{"compound": "V₄AlC₃ MAX phase", "space_group": "P6₃/mmc", "system": "(101̄0) face", "method": "DFT-r2SCAN", "work function [eV]": 4.24}
{"compound": "Ti₃ON", "space_group": "C2/m", "system": "(111̄) face", "method": "DFT-r2SCAN", "E_surf [J m⁻²]": 2.14}
{"compound": "RuSb₇As₂₄Te₄₈", "space_group": "Cm", "method": "r2SCAN+rVV10", "magnetic moment per atom [Bohr magnetons per atom]": 0.00}
{"compound": "SrAl₂O₄ (strontium aluminate)", "space_group": "Cmcm", "method": "DFT-HSE06", "calculated energy gap [eV]": 5.48, "experiment": "SrAl2O4 (P21): optical gap = 6.5 eV (onset of fundamental absorption in VUV spectra)"}
{"compound": "Co2AlB2", "space_group": "Cmmm", "method": "DFT-r2SCAN", "D_calc [g/cm³]": 6.25, "decomposition energy (negative if stable) [meV atom⁻¹]": 69, "cohesive energy of the solid [eV/atom]": 5.35, "Fermi-level density of states [per eV per atom]": 0.36}
{"compound": "KAlSb4", "space_group": "Pnma", "method": "r2SCAN+rVV10", "heat of formation [eV/atom]": -0.30}
{"compound": "ordered TiGe₀.₂₅Si₀.₇₅", "space_group": "P2₁/m", "method": "DFT-r2SCAN", "B0 [GPa]": 150}
{"compound": "Mn3Fe2Ge3", "space_group": "P63/mcm", "system": "(10-12) surface, slab: large", "method": "DFT-r2SCAN", "oxygen adsorption energy calculated with the r²SCAN functional [eV]": -0.635}